{"compound": "rhombohedral silver chromium diselenide", "space_group": "R3m, no. 160", "method": "PBE+U", "largest spin moment on one atom [μB]": 3.398, "lab value": "ordered moment 2.53 μB (for Cr, at 1.5 K, by neutron diffraction, on a powder)"}